DFT results

We ran HSE06 on TaBi16Lu15O48 (space group R3, #146) and found that its computed energy gap is 0.00 eV.
We ran HSE06 on W17NiZn18N36 (space group P3m1, #156) and found that its computed energy gap is 0.74 eV.
When Cu2SrSe2 (space group Pnma, #62) is calculated with HSE06, the computed energy gap is 1.52 eV.
We ran HSE06 on In2AgAsS2 (space group I-4m2, #119) and found that its computed energy gap is 0.80 eV.
When TaThC2 (space group Pnma, #62) is calculated with r2SCAN, the computed energy gap is 0.00 eV.
We ran r2SCAN on spinel MgDy2Se4 (remark: 4f levels left out) and found that its computed energy gap is 1.76 eV.
We ran HSE06 on Pb5Sb3O12F (space group P6_3/m, #176) and found that its computed energy gap is 3.74 eV.
We ran r2SCAN+rVV10 on ordered HgTe0.25Se0.75 (space group Pmm2, #25) and found that its computed energy gap is 0.00 eV.
We ran HSE06 on Al2Se3 (space group P-3m1) and found that its computed energy gap is 1.12 eV. As measured, Al2Se3 (α) has a band gap of 3.1 eV.
When ZrTi15Sn8O48 (space group C2) is calculated with r2SCANh, the computed energy gap is 3.30 eV.
We ran an optimally tuned hybrid with spin-orbit coupling on BaAg2GeS4 (space group I-42m) and found that its computed energy gap is 2.05 eV. In the lab, BaAg2GeS4 (I-42m) shows a band gap of 2.12 eV (tetragonal).
When GaCd2CuS4 (space group I-42m, #121) is calculated with DD-r2SCANH with spin-orbit coupling, the computed energy gap is 2.06 eV.
When Zr15LaO32 (space group P1, #1) is calculated with PBE0, the computed energy gap is 2.54 eV.
We ran HSE06 on Ba3CoO5 (space group I4/mcm) and found that its computed energy gap is 2.16 eV.
We ran HSE06 on ScRbS2 (space group R-3m, #166) and found that its computed energy gap is 2.76 eV.
When AlCa2F7 (space group Pnma, #62) is calculated with HSE06, the computed energy gap is 9.67 eV.
We ran HSEsol on Al8In8Ag16PoSe31 (space group P1, #1) and found that its computed energy gap is 1.38 eV.
When Ag6(TeO6)(O2) (space group R-3) is calculated with HSE06, the computed energy gap is 0.67 eV.
We ran HSE06 on Lu2O2S (space group P-3m1, #164) and found that its computed energy gap is 4.14 eV. Measurements on Lu2O2S (P-3m1) find a band gap of 4.48 eV (powder, diffuse reflectance).
We ran HSE06 on CoCu16La7O32 (space group P1, #1) and found that its computed energy gap is 1.68 eV.
When LaCuOS (space group P4/nmm) is calculated with DD-r2SCANH with spin-orbit coupling, the computed energy gap is 3.08 eV. As measured, it has a band gap of 3.1 eV.
When ZnBaAsF (space group P4/nmm, #129) is calculated with r2SCAN, the computed energy gap is 0.58 eV.
When K2PbBe2F8 (space group R-3m) is calculated with HSE06, the computed energy gap is 7.11 eV.
When Y2Se3 (space group Fddd, #70) is calculated with DD-RSH-CAM with spin-orbit coupling, the computed energy gap is 2.39 eV.
We ran HSE06 on Tl2SiSe3 (space group P-1) and found that its computed energy gap is 2.21 eV. In the lab, Tl2SiSe3 (phase not stated) shows a band gap of 2.1 eV.
We ran HSE06 on alpha-W2PrLiO8 (remark: 4f levels left out) and found that its computed energy gap is 5.02 eV.
When BaHg12Cd11O24 (space group C2/m) (no spin) is calculated with r2SCANh, the computed energy gap is 1.92 eV.
When rhombohedral perovskite CuLaO3 is calculated with r2SCAN, the computed energy gap is 0.45 eV.
We ran HSE06 on rock-salt PbTe (space group Fm-3m) and found that its computed energy gap is 1.12 eV. In the lab, PbTe (Fm-3m) shows a band gap of 0.3 eV (rock-salt).
When Ti2Sc2O7 (space group Fd-3m, #227) is calculated with r2SCAN+U, the computed energy gap is 2.94 eV.
When Pr2NBr2Cl (space group Ibam, #72) is calculated with HSE06 (remark: 4f levels left out), the computed energy gap is 4.08 eV.
We ran HSE06 on Ca3BO3As (space group P6_3/mmc, #194) and found that its computed energy gap is 3.11 eV.